Calculated properties

When ThSi2-type barium digermanide is calculated with PBE0, the calculated band gap E$_{g}$ is 0.00 eV. In experiments on BaGe2 (orthorhombic, Pnma), the band gap is 1.0 eV.
We ran RPBE on δ-Er2S3 in P21/m (remark: 4f levels left out) and found that its calculated band gap E$_{g}$ is 1.65 eV. In experiments on it, the band gap is 2.58 eV (monoclinic, single crystal).
We ran revPBE on rutile zinc(II) fluoride and found that its static dielectric constant κ is 9.2.
We ran BLYP on cubic double perovskite Ba$_{2}$YbTaO$_{6}$ and found that its length of lattice vector a is 8.559 angstrom. As measured, Ba2YbTaO6 (Fm-3m) has a = 8.39 Å (diffraction).
When Zr$_{5}$Ge$_{3}$ in #193 is calculated with hybrid DFT (HSE06), the heat of formation is -0.92 eV atom⁻¹.
When YInO3 in P63cm is calculated with r2SCAN+rVV10, the length of lattice vector a is 6.270 angstrom and the lattice parameter c is 12.246 angstrom. In experiments on YInO3 (P63cm), a = 6.26, c = 12.249 Å (diffraction).
When rock salt rubidium chloride is calculated with r2SCANh, the length of lattice vector a is 6.612 angstrom. When it is measured, a = 6.591 Å (NaCl type).
When rock salt vanadium(III) nitride in #225 is calculated with SCAN (remark: in its own antiferromagnetic order), the magnetic moment is 0.00 μ_B/atom.